DFT results

PET-OMat-S (machine-learned potential) run on ordered Li2S0.5Se0.5 (space group R-3m) finished: G_Hill = 27.44 GPa, VRH Young's modulus = 66.30 GPa, single-crystal elastic constant C11 = 74.85 GPa, single-crystal elastic constant C12 = 20.23 GPa, single-crystal elastic constant C13 = 18.93 GPa, single-crystal elastic constant C33 = 74.94 GPa
PET-OMAD-S (machine-learned potential) run on bcc Ba finished: G_Hill = 5.35 GPa, VRH Young's modulus = 12.84 GPa, single-crystal elastic constant C11 = 13.37 GPa, single-crystal elastic constant C12 = 3.99 GPa, single-crystal elastic constant C44 = 5.85 GPa, Poisson's ratio (Voigt–Reuss–Hill average) = 0.199; vs experiment: shear modulus 5 GPa, Young's modulus 12.4 GPa (bcc), C11 12.6 GPa (single crystal), C12 8 GPa (single crystal), C44 9.5 GPa (300 K, inelastic neutron scattering), Poisson's ratio 0.28 (bcc)
PET-OMAD-S (machine-learned potential) run on HfSnS4 (space group P21) finished: G_Hill = 31.90 GPa, VRH Young's modulus = 84.29 GPa, Poisson's ratio (Voigt–Reuss–Hill average) = 0.321, isotropic aggregate V_P = 4.661 km/s, S-wave velocity of the polycrystalline material = 2.393 km/s, Debye temperature from elastic wave velocities = 288.6 K
MACE-MPA-0 (machine-learned potential) run on AlGaO3 (space group R3c) finished: G_Hill = 116.4 GPa, VRH Young's modulus = 296.7 GPa, single-crystal elastic constant C11 = 408.0 GPa, single-crystal elastic constant C12 = 165.6 GPa, single-crystal elastic constant C13 = 119.4 GPa, single-crystal elastic constant C33 = 360.5 GPa
SevenNet-0 (machine-learned potential) run on YInGa2Al2N6 (space group Cm) finished: G_Hill = 60.89 GPa, VRH Young's modulus = 160.6 GPa, max. Γ phonon freq. (computed cell) = 698.4 cm⁻¹, energy of mixing ΔE_mix (reference states: InGaAlN3 and YGaAlN3, both in space group Cm) = 8.560 meV atom⁻¹, Poisson's ratio (Voigt–Reuss–Hill average) = 0.319, isotropic aggregate V_P = 6.726 km/s
DFT (PBE) run on ordered Mg0.75Zn0.25O (space group Pm-3m) finished: G_Hill = 103.3 GPa, VRH Young's modulus = 253.8 GPa, energy of mixing ΔE_mix (reference states: MgO and ZnO, both in space group Fm-3m) = -3.771 meV atom⁻¹, Poisson's ratio (Voigt–Reuss–Hill average) = 0.228, isotropic aggregate V_P = 8.254 km/s, S-wave velocity of the polycrystalline material = 4.899 km/s
PET-OMat-S (machine-learned potential) run on Si3GeSn2 (space group Imm2) finished: G_Hill = 30.91 GPa, VRH Young's modulus = 78.67 GPa
MACE-MPA-0 (machine-learned potential) run on Tl3Cl2I (space group P-6m2) finished: G_Hill = 4.30 GPa, VRH Young's modulus = 11.96 GPa, single-crystal elastic constant C11 = 21.01 GPa, single-crystal elastic constant C12 = 16.79 GPa, single-crystal elastic constant C13 = 13.96 GPa, single-crystal elastic constant C33 = 32.80 GPa
DFT (LDA) run on cubic CaTiO3 (space group Pm-3m) finished: G_Hill = 121.8 GPa, VRH Young's modulus = 305.8 GPa, single-crystal elastic constant C11 = 409.0 GPa, single-crystal elastic constant C12 = 107.6 GPa, single-crystal elastic constant C44 = 105.6 GPa, Poisson's ratio (Voigt–Reuss–Hill average) = 0.255; vs experiment: CaTiO3 (perovskite, Pnma): shear modulus 104 GPa (isotropic aggregate), Poisson's ratio 0.25
DFT (PBEsol) run on FePdAs2Se2 (space group P21) finished: G_Hill = 84.51 GPa, VRH Young's modulus = 209.6 GPa, Poisson's ratio (Voigt–Reuss–Hill average) = 0.240, isotropic aggregate V_P = 5.628 km/s, S-wave velocity of the polycrystalline material = 3.292 km/s
SevenNet-0 (machine-learned potential) run on Li8H6O6BrCl (space group Pm) finished: G_Hill = 10.70 GPa, VRH Young's modulus = 26.81 GPa, max. Γ phonon freq. (computed cell) = 3658 cm⁻¹, energy of mixing ΔE_mix (reference states: Li4H3O3Br and Li4H3O3Cl, both in space group P21/m) = 1.240 meV atom⁻¹, Poisson's ratio (Voigt–Reuss–Hill average) = 0.253, isotropic aggregate V_P = 4.335 km/s
PET-MAD-S 1.6 (machine-learned potential) run on TaC (space group F-43m) finished: G_Hill = 79.96 GPa, VRH Young's modulus = 214.5 GPa, single-crystal elastic constant C11 = 318.8 GPa, single-crystal elastic constant C12 = 178.2 GPa, single-crystal elastic constant C44 = 87.11 GPa; vs experiment: TaC (B1, Fm-3m): shear modulus 220 GPa (300 K); TaC (Fm-3m): Young's modulus 579 GPa